cubic perovskite BaVO3: calculated and measured properties

Lattice constant a
- calculated, DFT-PBEsol: 3.915 Å
- calculated, DFT (r2SCAN): 3.938 Å
- calculated, DFT-PBE: 3.967 Å
- measured: 3.943 Å (295 K, Rietveld analysis of diffraction data)